First-principles data

## orthorhombic Sn2Cu3Ni3 (space group Pmm2), pressurized to 6 GPa
PBE results
volume per atom: 13.2 Å³ per atom

## monoclinic AlGa3B2N6 (space group Cm), pressurized to 2.5 GPa
r2SCAN+D3(BJ) results
volume per atom: 11.3 Å³ per atom

## monoclinic TiZr2HfSi8 (space group Cm)
r2SCAN results
volume per atom: 16.0 Å³ per atom

## Ta4MnS8 (space group P63/mmc), -1.2% biaxial strain in the (0001) plane
CHGNet 0.3.0 (machine-learned potential) results
volume per atom: 18.7 Å³ per atom

## simple cubic Bi (space group Pm-3m)
PET-MAD-S 1.6 (machine-learned potential) results
volume per atom: 34.5 Å³ per atom
measured: Bi (R-3m): volume = 35.38 Å³/atom (diffraction)

## tetragonal NbTaC2 (space group P4/mmm), +2% biaxial strain parallel to (110)
PBEsol results
volume per atom: 11.3 Å³ per atom

## monoclinic AlCrB3 (space group Cm), -1% biaxial strain parallel to (001)
PBEsol results
volume per atom: 8.8 Å³ per atom

## orthorhombic NiPdRuSi6 (space group Imm2)
PET-OMat-S (machine-learned potential) results
volume per atom: 14.8 Å³ per atom

## orthorhombic AlB3As4 (space group Imm2)
LDA results
volume per atom: 19.0 Å³ per atom

## monoclinic W4S3Se4Te (space group Cm), [010] axis strained uniaxially by +1.6%
rev-vdW-DF2 results
volume per atom: 20.5 Å³ per atom

## Nb2CS MAX phase
PET-OMAD-S (machine-learned potential) results
volume per atom: 13.4 Å³ per atom

## tetragonal WTiO5 (space group I4mm), pressurized to 16 GPa
LDA results
volume per atom: 14.7 Å³ per atom

## defect chalcopyrite Ga2CdS4, [100] axis strained uniaxially by -3%
PET-MAD-S 1.6 (machine-learned potential) results
volume per atom: 22.6 Å³ per atom
measured: unstrained Ga2CdS4 (I-4): volume = 22.37 Å³/atom (diffraction)

## orthorhombic SnGeO4 (space group Cmmm)
PBE results
volume per atom: 11.2 Å³ per atom

## trigonal NbTiHfN3 (space group P3m1), -1.6% biaxial strain parallel to (0001)
PBE results
volume per atom: 10.5 Å³ per atom

## cubic AuCa2As (space group Fm-3m), -3% biaxial strain parallel to (110)
CHGNet 0.3.0 (machine-learned potential) results
volume per atom: 23.8 Å³ per atom